Li3WCu3P4 (P-43m) | DFT-HSE06 | theoretical smallest direct band-gap energy E_g,dir: 1.95 eV
GeTa2O6 (C2/c, monoclinic) | r2SCANh | theoretical smallest direct band-gap energy E_g,dir: 3.36 eV | density: 7.82 g/cm^3 | formation energy ΔE_cp relative to the most competing phases: 28 meV atom⁻¹
Ca2RbAsBr2 (P-3m1, trigonal) | DFT-HSE06 | theoretical smallest direct band-gap energy E_g,dir: 2.00 eV
AgZn2InTe4 (I-42m) | DFT-HSE06 | theoretical smallest direct band-gap energy E_g,dir: 1.52 eV | theoretical band gap with SOC: 1.24 eV
MoSnO4F2 (P-1, triclinic) | DFT-HSE06 | theoretical smallest direct band-gap energy E_g,dir: 3.62 eV | theoretical band gap with SOC: 3.45 eV
orthorhombic VBiO4 | DFT-HSE06 | theoretical smallest direct band-gap energy E_g,dir: 3.73 eV | theoretical band gap with SOC: 3.49 eV
MgCdBe2S4 (C2221) | DFT-HSE06 | theoretical smallest direct band-gap energy E_g,dir: 4.01 eV
Ag3In2As3O12 (R-3c, rhombohedral) | DFT-HSE06 | theoretical smallest direct band-gap energy E_g,dir: 3.03 eV | theoretical band gap with SOC: 2.84 eV | density: 5.25 g/cm^3 | formation energy ΔE_cp relative to the most competing phases: 41 meV atom⁻¹
KGd3O2NBr3 (Fmmm) | DFT-HSE06 | theoretical smallest direct band-gap energy E_g,dir: 2.79 eV | theoretical band gap with SOC: 2.78 eV
Mn4(OH)9F7·H2O (P1, triclinic) | DFT-HSE06 | theoretical smallest direct band-gap energy E_g,dir: 2.69 eV
Y3BO6 (Cmc2_1, orthorhombic) | DFT-HSE06 | theoretical smallest direct band-gap energy E_g,dir: 6.14 eV | theoretical band gap with SOC: 6.09 eV
Hf2O3S (Pcca, orthorhombic) | DFT-r2SCAN | theoretical smallest direct band-gap energy E_g,dir: 2.59 eV
RbTi2P3O12 (P2_13, cubic) | DFT-HSE06 | theoretical smallest direct band-gap energy E_g,dir: 4.51 eV
Sr19O20 (P4/nnc, tetragonal) | DFT-HSE06 | theoretical smallest direct band-gap energy E_g,dir: 4.72 eV
ZnNi12O6(OH)10F4 (Cm) | r2SCAN+U | theoretical smallest direct band-gap energy E_g,dir: 3.10 eV
Li3TeF (Pm-3m, cubic) | DFT-HSE06 | theoretical smallest direct band-gap energy E_g,dir: 3.60 eV | theoretical band gap with SOC: 3.58 eV
ilmenite-type NbNaO3 (R-3, rhombohedral) | DFT-HSE06 | theoretical smallest direct band-gap energy E_g,dir: 5.66 eV | theoretical band gap with SOC: 5.66 eV; vs observed: NbNaO3 (Pbcm): smallest direct gap 4.45 eV (295 K, spectroscopic ellipsometry); NbNaO3 (orthorhombic perovskite, Pbcm): band gap 3.45 eV
HgMgTe2 (R3m, rhombohedral) | r2SCANh | theoretical smallest direct band-gap energy E_g,dir: 1.07 eV | theoretical band gap with SOC: 0.80 eV | density: 5.80 g/cm^3 | formation energy ΔE_cp relative to the most competing phases: 10 meV atom⁻¹
BeTiN2 (Pna21) | r2SCANh | theoretical smallest direct band-gap energy E_g,dir: 3.58 eV | density: 3.67 g/cm^3 | formation energy ΔE_cp relative to the most competing phases: 86 meV atom⁻¹
NiLi2TeO6 (P-31c, trigonal) | DFT-HSE06 | theoretical smallest direct band-gap energy E_g,dir: 3.39 eV | theoretical band gap with SOC: 3.37 eV
PbHg10RuSe4S8 (P1) | DFT-HSE06 | theoretical smallest direct band-gap energy E_g,dir: 1.23 eV
TaPaRb2O6 (P6_3/mmc, hexagonal) | DFT-HSE06 | theoretical smallest direct band-gap energy E_g,dir: 4.39 eV | theoretical band gap with SOC: 4.24 eV
MoTe2 (P6_3/mmc, hexagonal) | HSE06+D3 | theoretical smallest direct band-gap energy E_g,dir: 1.64 eV | theoretical band gap with SOC: 1.08 eV | density: 8.25 g/cm^3 | formation energy ΔE_cp relative to the most competing phases: 29 meV atom⁻¹; vs observed: smallest direct gap 1.03 eV (room-temperature photoluminescence), band gap 1.0 eV (2H, indirect, bulk), density 7.7 g/cm³
MgLaNaTeO6 (P2_1, monoclinic) | DFT-HSE06 | theoretical smallest direct band-gap energy E_g,dir: 4.74 eV | theoretical band gap with SOC: 4.75 eV